TiNbO₃N (#12)
functional: r²SCAN+U
remark: without LO-TO splitting
top zone-centre optical mode: 890 cm⁻¹

HfWO₅ (#2)
functional: r²SCANh
remark: without LO-TO splitting
top zone-centre optical mode: 973 cm⁻¹

MnTiGeO5 (Pnnm)
functional: r²SCAN+U
remark: without LO-TO splitting
top zone-centre optical mode: 924 cm⁻¹

Rb₄LiSn₈TeBr₃Cl₁₆ (#1)
functional: HSEsol
remark: without LO-TO splitting
top zone-centre optical mode: 379 cm⁻¹

LiAl₄O₅(OH)₃ (#6)
functional: r²SCAN
remark: without LO-TO splitting
top zone-centre optical mode: 3376 cm⁻¹

HfPo₂O₆ (#71)
functional: HSE06
remark: without LO-TO splitting
top zone-centre optical mode: 605 cm⁻¹

AlCrV₂O₈ (#12)
functional: r²SCAN+U
remark: without LO-TO splitting
top zone-centre optical mode: 976 cm⁻¹

Rh11VO18 (P3)
functional: r²SCAN+U
remark: without LO-TO splitting
top zone-centre optical mode: 625 cm⁻¹

delafossite LuAgO2 (R-3m)
functional: r²SCANh
remark: without LO-TO splitting
top zone-centre optical mode: 630 cm⁻¹

Li₂Sr₂Ca₂Ge₂Te₄Se₃ (#8)
functional: r²SCAN+rVV10
remark: without LO-TO splitting
top zone-centre optical mode: 346 cm⁻¹

Mn₃TiO₈ (#6)
functional: r²SCAN+U
remark: without LO-TO splitting
top zone-centre optical mode: 810 cm⁻¹

orthorhombic lanthanum yttrium oxide
functional: r²SCAN
remark: without LO-TO splitting
top zone-centre optical mode: 608 cm⁻¹

orthorhombic zirconium(IV) nitride
functional: HSE06
remark: without LO-TO splitting
top zone-centre optical mode: 796 cm⁻¹

TiVO₄ (#39)
functional: r²SCAN
remark: without LO-TO splitting
top zone-centre optical mode: 927 cm⁻¹

Pb3SnGe4Te8 (Cm)
functional: r²SCAN+rVV10
remark: without LO-TO splitting
top zone-centre optical mode: 151 cm⁻¹

CaCdSiS₄ (#40)
functional: r²SCAN+rVV10
remark: without LO-TO splitting
top zone-centre optical mode: 546 cm⁻¹

As₂Te₂S (#166)
functional: HSE06+D3
remark: without LO-TO splitting
top zone-centre optical mode: 245 cm⁻¹

thallium indium disulfide-II
functional: PBEsol
remark: without LO-TO splitting
top zone-centre optical mode: 268 cm⁻¹

LiCu₃Ti₂O₆ (#12)
functional: r²SCAN+U
remark: without LO-TO splitting
top zone-centre optical mode: 740 cm⁻¹

HgZn₄Si₅As₁₀ (#5)
functional: r²SCANh
remark: without LO-TO splitting
top zone-centre optical mode: 414 cm⁻¹

ZrMo₈O₂₆ (#2)
functional: r²SCAN
remark: without LO-TO splitting
top zone-centre optical mode: 1020 cm⁻¹

Li₂Sr₄(O₂)₅ (#12)
functional: r²SCANh
remark: without LO-TO splitting
top zone-centre optical mode: 962 cm⁻¹

calcium metatantalate (#162)
functional: r²SCAN
remark: without LO-TO splitting
top zone-centre optical mode: 759 cm⁻¹

Cu₂BeSiTe₄ (#82)
functional: r²SCANh
remark: without LO-TO splitting
top zone-centre optical mode: 444 cm⁻¹

NiAs2O4 (P42/mbc)
functional: r²SCAN+U
remark: without LO-TO splitting
top zone-centre optical mode: 826 cm⁻¹

Cu2MgTiO4 (P2/m)
functional: r²SCAN+U
remark: without LO-TO splitting
top zone-centre optical mode: 729 cm⁻¹

Gd₂Be₃W₂O₁₂ (#142)
functional: r²SCAN
remark: without LO-TO splitting
top zone-centre optical mode: 904 cm⁻¹

Bi₂BeO₄ (#70)
functional: B3LYP
remark: without LO-TO splitting
top zone-centre optical mode: 732 cm⁻¹

ferric titanate (#15)
functional: r²SCAN+U
remark: without LO-TO splitting
top zone-centre optical mode: 745 cm⁻¹

silicon dioxide (#122)
functional: r²SCAN
remark: without LO-TO splitting
top zone-centre optical mode: 1226 cm⁻¹
measured: SiO2 (P42/mnm): highest zone-centre phonon 966.2 cm⁻¹ (Raman)

KLiLu2O4 (R3m)
functional: HSE06
remark: without LO-TO splitting
top zone-centre optical mode: 709 cm⁻¹

HgZnSi₂As₄ (#82)
functional: HSEsol
remark: without LO-TO splitting
top zone-centre optical mode: 414 cm⁻¹